TiVO4, (110) film, thickness ≈ 14 Å, indexed as {112} in the underlying tetragonal cell, S substituted for the outermost O by HSE06 hybrid DFT => work function 5.98 eV
MnFe2Al3 (P4/mmm) by DFT (PBEsol) => elastic constant C13 138.2 GPa, elastic constant C33 246.0 GPa, elastic constant C44 143.7 GPa, largest spin moment on one atom 2.174 μB, Poisson's ratio (Hill average) 0.261, longitudinal speed of sound in a polycrystal 7.301 km/s
Ti2Rh(110) slab (I4/mmm), film thickness 4.3 Å by HISS => calculated band gap 0.00 eV [experiment: bulk Ti2Rh (phase not stated): band gap = 0 eV (a metal, no gap)]
TaPd (P4/mmm), (110) surface, 7.9 Å film by r2SCAN+SOC => density of states within about 0.2 eV of the Fermi level 1.121 states/eV per atom
Au5Zn4Ge (P4/mmm), (101) surface, 12.5 Å film by vdW-DF => calculated band gap 0.00 eV
RhZn15 (P312), neutral Zn-site vacancy (site 1 of 5), 48-site supercell by r2SCAN meta-GGA => mean outward shift of the defect site's first shell of neighbours -0.049 Å, largest shift of a host atom 0.060 Å
ZrF4 (I41/amd), Bi substitutional on Zr, substituted fraction x = 1/8 by DD-r2SCANH => calculated widest gap near the Fermi level 5.326 eV, calculated gap between filled and empty levels 3.490 eV, net spin moment of the cell 1 μB, largest spin moment on one atom 0.241 μB
Mg5Zn(110) slab (P4/mmm), film thickness 4.5 Å by HSE06 hybrid DFT => work function 3.59 eV
SrBeAsH(11-20) slab (P3m1), film thickness 9.9 Å by HSE06 hybrid DFT => electron affinity 2.54 eV
Pb3CdSn2Te6 (Pm), neutral O interstitial, 24-site supercell by DFT (PBEsol) => largest shift of a host atom 0.628 Å
SrCa2Al(110) slab (P4mm), film thickness 5.4 Å by r2SCAN meta-GGA => calculated band gap 0.00 eV
Cs2OsCl5Br(100) slab (I4mm), film thickness 10.9 Å by HSE06 hybrid DFT => calculated band gap 1.30 eV
chalcopyrite AgGaTe2 by optB88-vdW => calculated widest gap near the Fermi level 0.266 eV, calculated gap between filled and empty levels 0.266 eV [experiment: band gap = 1.32 eV (chalcopyrite, direct)]
ordered Ga0.75Al0.25P0.5Sb0.5 (Amm2), neutral Li interstitial, 32-site supercell by r2SCAN meta-GGA => largest shift of a host atom 0.132 Å
Bi2SeO6 (Ccce) by DFT (PBEsol) (remark: doubtful) => hole mass (harmonic mean over directions) 1.569 m_e
CoNiInSb (Pmma), neutral In-site vacancy, 32-site supercell by r2SCAN meta-GGA => mean outward shift of the defect site's first shell of neighbours -0.079 Å, largest shift of a host atom 0.103 Å
Ti9In3O2 (P-3m1), Zr substituting for Ti (13-fold site), 1 in 18 by HSE06 hybrid DFT => substitution energy 0.10 eV
ZnMoF6 (C2/m), sheet, layer number N = 1 by HSE03 => largest spin moment on one atom 1.745 μB
V3MnGa2C2 (P3m1) by SevenNet-l3i5 (machine-learned potential) => elastic constant C44 57.76 GPa, Poisson's ratio (Hill average) 0.360
ScMoO2 (R-3m), (11-20) surface, 4.5 Å film by DFT (PBEsol) (remark: doubtful: a missing or small moment may come from starting with too little spin, or none) => surface energy 0.92 J/m²
Ni3CuAl2 (Cmmm) by r2SCAN meta-GGA => volume 11.5 Å³ per atom
YRh2Ga2 (P4/nmm), (100) surface, 4.2 Å film by BEEF-vdW => work function 4.26 eV
RhAsSe (P213) by r2SCAN meta-GGA => bulk modulus 143 GPa
ordered HfS0.5Se1.5 (P2/m), As substitutional on S, substituted fraction x = 1/4 by optB88-vdW => calculated widest gap near the Fermi level 0.253 eV, calculated gap between filled and empty levels 0.000 eV [experiment: undoped HfS0.5Se1.5 (alloy, P-3m1): band gap = 1.35 eV (300 K, optical absorption edge)]